Simulation summary

LiScSTe [Cc] by r2SCAN+D3(BJ)-ATM (remark: doubtful: it includes the strain energy of another functional's geometry) -> ΔE_f -1.5 eV/atom
Sr2Au2AsPO8 [Amm2] by DFT-r2SCAN -> hole effective mass (harmonic mean over directions) 1.218 mₑ
In₄AlN₅ [R3m] by AM05 (remark: doubtful: the gap is so narrow that the bands may be crossed or inverted) -> theoretical lowest direct band-gap energy E_dir 0.030 eV
elemental silicon [P2₁/m], at 2 GPa by PET-OMAD-S (machine-learned potential) -> Tr(κ_L)/3 at 300 K 33.94 W m-1 K-1, κ_l,avg (300 K, no isotope scattering) 34.72 W m-1 K-1 [experiment: Si (diamond, Fd-3m) at ambient pressure: thermal conductivity = 156 W/(m K) (293 K)]
Pd₃Cu [P6₃/mmc] by DFT-r2SCAN -> density ρ 11.23 g/cc, average nearest-neighbor distance 2.680 angstrom, lattice parameter along the a axis 5.399 angstrom, c 4.486 angstrom, average nearest-neighbor distance at the 12-coordinate Pd site 2.717 angstrom
alpha-sodium aluminum dioxide [R3̄m] by LAK -> ΔE_f -2.8 eV/atom [experiment: NaAlO2 (Pna21): formation enthalpy = -1130 kJ/mol (298 K, thermochemical tables)]
ScGaAlN₃ [I4mm], at 5 GPa by DFT-r2SCAN -> atomic volume 10 Å³ per atom
Ca₃SnTe₄ [Pm3̄m] by DFT (LDA) -> transverse sound velocity v_t of the polycrystalline aggregate 2.247 km/s, elastic-constant Debye temperature T_D 238.1 K